formula; space group; experimental value; functional; result
Ac2BrRh; R-3m; -; r2SCAN+rVV10; "permittivity at 633 nm (ε1) 3.9; permittivity at 633 nm (ε2) 9.2"
CaSb2Zn; I4/mmm; -; r2SCAN+rVV10; "unscreened plasma energy of free electrons 3.91 eV; least unscreened plasma energy over polarisations 0.86 eV; lowest plasmon 14.09 eV; sunlight absorbed by an opaque piece 50 %; daylight through a 10 nm film 41 %; width of hyperbolic range 1.17 eV"
Br2ILa2N; C2/m; -; HSE06; calculated band gap 2.70 eV
BiCs3La2Se6; C2/m; -; r2SCAN shifted to the HSE06 gap + spin-orbit coupling; "refractive index at 589 nm (perpendicular to the ab plane) 2.60; refractive index at 589 nm (along b) 2.83; refractive index at 589 nm (along a) 2.84"
silicon monotelluride (SiTe); Cm; -; r2SCAN+rVV10; "electrons per atom (filled shells, Si 3p) 2.6; electrons per atom (filled shells, Te 5s) 1.8; band centre from the valence band top (filled shells, Te 5s) -11.21 eV; electrons per atom (filled shells, Te 5p) 4.2; band centre from the valence band top (filled shells, Te 5p) -2.86 eV"
CCuNa2O7S; P2_1/m; -; r2SCAN+U; "quadrupole coupling size (S) 3.85 MHz; highest NQR line (S) 2.14 MHz"
Cr3Li4O16Sn2V3; P1; -; r2SCAN+U; volume 10.2 Å³ per atom
AuGeP2; I-42d; -; r2SCAN; "nearest neighbours (Ge–P) 2.36 Å; nearest neighbours (Au–P) 2.41 Å"
ytterbium oxide hydroxide (YbO(OH)); Pnma; -; r2SCAN; formation energy -2.56 eV per atom
BaIn2Te4Th; P2/m; -; r2SCAN shifted to the HSE06 gap + spin-orbit coupling; "refractive index at 589 nm (nearly perpendicular to the bc plane) 3.70; refractive index at 589 nm (along b) 3.82; refractive index at 589 nm (at 3° from c) 4.00"
BiO8Se2Tl; R-3; -; r2SCAN; "electron density of states mass 1.1 m_e; effective density of conduction states at 300 K 2.8e+19 per cm³; distance to the next conduction band 1.02 eV; hole mass 1.5 m_e; hole density of states mass 1.7 m_e; effective density of valence states at 300 K 5.4e+19 per cm³"
zinc-blende cobaltous oxide; -; CoO (Fm-3m): volume 9.71 Å³/atom (diffraction); r2SCAN+U; volume 11.9 Å³ per atom
Ti6In2N; I4/mmm; -; r2SCAN; "mean Bader basin volume (Ti) 13.2 Å³; mean Bader basin volume (In) 27.0 Å³; mean Bader basin volume (N) 12.3 Å³"
Cr2K3MnSe6; C2/m; -; r2SCAN; "mean Bader charge (K) 0.78 e; mean Bader charge (Mn) 1.22 e; mean Bader charge (Cr) 1.29 e; mean Bader charge (Se) -1.03 e"
Ag3GaSr; I4mm; -; r2SCAN; "plasma frequency 5.44 eV; rms Fermi velocity 7.65 ×10⁵ m/s; resistivity times mean free path 13.6 ×10⁻¹⁶ Ω m²; lowest plasma frequency 5.27 eV; highest plasma frequency 5.52 eV; resistivity times mean free path along best axis 13.0 ×10⁻¹⁶ Ω m²"
CaNiRhP2; I4/mmm; -; r2SCAN; "plasma frequency 3.63 eV; rms Fermi velocity 5.47 ×10⁵ m/s; resistivity times mean free path 22.0 ×10⁻¹⁶ Ω m²; lowest plasma frequency 1.34 eV; highest plasma frequency 4.34 eV; resistivity times mean free path along best axis 15.5 ×10⁻¹⁶ Ω m²"
KN7P4; Pnma; -; r2SCAN; "electron mass (along c) 0.58 m_e; electron mass (along a) 1.1 m_e; electron mass (along b) 1.2 m_e"
Au2Ge4Rh2Sr3; Immm; -; r2SCAN; "interband ε2 (0.5 eV) 32; interband ε2 (0.75 eV) 23; interband ε2 (1 eV) 29; interband ε2 (1.25 eV) 32; interband ε2 (1.5 eV) 22; interband ε2 (2 eV) 14"
strontium monocarbide (SrC); C2/m; -; r2SCAN+rVV10; formation energy -0.09 eV per atom
LaInO3; P63cm; -; r2SCAN; "electron density of states mass 0.43 m_e; effective density of conduction states at 300 K 7e+18 per cm³; distance to the next conduction band 0.65 eV; hole mass 4.6 m_e; hole density of states mass 15 m_e; effective density of valence states at 300 K 1.4e+21 per cm³"
B2CaO6Pu; R-3; -; r2SCAN shifted to the HSE06 gap; "refractive index at 589 nm (across c) 1.88; refractive index at 589 nm (along c) 1.80"
BiKLiTl; R3m; -; r2SCAN+rVV10 shifted to the HSE06 gap; "calculated onset above band gap 0.93 eV; onset of direct absorption at 10 per μm 1.24 eV; direct absorption at 589 nm 39 per μm; efficiency of an ideal solar cell 0.5 μm thick by direct absorption 2.2 %"
AuCsI4O12; C2; band gap 2.6 eV; HSE06; calculated band gap 3.71 eV
NiAs-type TiSe; P63/mmc; -; r2SCAN; "field gradient Vzz (Ti) -1.22 ×10²¹ V/m²; field gradient's asymmetry (Ti) 0.46; quadrupole coupling size (Ti) 7.27 MHz; highest NQR line (Ti) 1.52 MHz; field gradient Vzz (Se) 4.41 ×10²¹ V/m²; field gradient's asymmetry (Se) 0.30"